Computed values

As measured, O3ScV (Pnma) has a = 5.401, b = 7.501, c = 5.071 Å (295 K, on the paper's own axes). We ran r2SCAN on perovskite O₃ScV and found that its lattice parameter along the a axis is 5.458 Å, its lattice constant b is 7.401 Å, its unit cell dimension c is 5.040 Å, its D_calc is 4.694 g/cm3, its mean nearest-neighbour distance is 1.984 Å and its average bond length from V to its 6 closest atoms is 1.998 Å.

We ran PBEsol on Ba₂BiO₆Sc [R3̄, No. 148] and found that its lattice parameter along the a axis is 5.912 Å, its unit cell dimension c is 14.44 Å, its D_calc is 7.122 g/cm3, its mean nearest-neighbour distance is 2.231 Å and its average bond length from Ba to its 12 closest atoms is 2.955 Å.

We ran r2SCAN on S incorporated on the Te sublattice (S_Te) in Ga₂HgSe₂Te₂ [C2, No. 5] (1 of 10 replaced) and found that its lattice parameter along the a axis is 8.362 Å, its lattice constant b is 11.21 Å, its unit cell dimension c is 5.968 Å, its ⟨d⟩ from the doped site to its 3 NNs is 2.416 Å and its change in average atomic volume is -1.716 %.

We ran r2SCAN on Ir₂Sc₃Zn [P4/mmm, No. 123] and found that its lattice parameter along the a axis is 3.204 Å, its unit cell dimension c is 10.03 Å, its D_calc is 9.428 g/cm3, its mean nearest-neighbour distance is 2.792 Å and its closest atom–atom distance is 2.769 Å.

We ran r2SCAN on Se incorporated on the Cl sublattice (Se_Cl) (14-fold site) in Cl₃Cu₃H₆O₆Y [P3̄m1, No. 164] (1 of 6 replaced) (remark: not the ground state) and found that its lattice parameter along the a axis is 6.767 Å, its unit cell dimension c is 5.694 Å, its ⟨d⟩ from the doped site to its 14 NNs is 2.906 Å and its change in average atomic volume is 2.057 %.

When Ag incorporated on the Ir sublattice (Ag_Ir) in IrMnTi₄ [P4/mmm, No. 123] (1 of 4 replaced) is calculated with r2SCAN, the lattice parameter along the a axis is 3.071 Å, the unit cell dimension c is 9.684 Å, the ⟨d⟩ from the doped site to its 8 NNs is 2.732 Å and the change in average atomic volume is 1.668 %.

We ran r2SCAN on Ba4BiTeO [Cmcm] and found that its lattice parameter along the a axis is 7.382 Å, its lattice constant b is 19.20 Å and its unit cell dimension c is 7.316 Å.

We ran r2SCAN on vanadium incorporated on the Sn sublattice in CdO₃Sn [Pnma, No. 62] (1 of 8 replaced) and found that its lattice parameter along the a axis is 5.563 Å, its lattice constant b is 7.875 Å, its unit cell dimension c is 5.453 Å, its ⟨d⟩ from the doped site to its 6 NNs is 1.973 Å and its change in average atomic volume is -1.449 %.